* MgSnCd2O4 (Pmm2), +0.8% (001) biaxial strain: DFT-PBE V/N 16.5 A^3/atom
* 2H-CuGaO2 (P63/mmc): PBEsol+D3(BJ) V/N 11.0 A^3/atom [experiment: CuGaO2 (R-3m): volume = 11.32 Å³/atom (diffraction)]